First-principles data

| Compound | Symmetry | System | Theory | Result | experimental value |
|---|---|---|---|---|---|
| Mn | Im-3m | - | PBEsol | volume 10.5 Å³ per atom | Mn (I-43m): volume 12.21 Å³/atom (298 K, diffraction) |
| NaOH | Pbcm | +1.5% biaxial strain in the (010) plane, other dimensions held | HSE06@PBE | theoretical band gap 5.07 eV | - |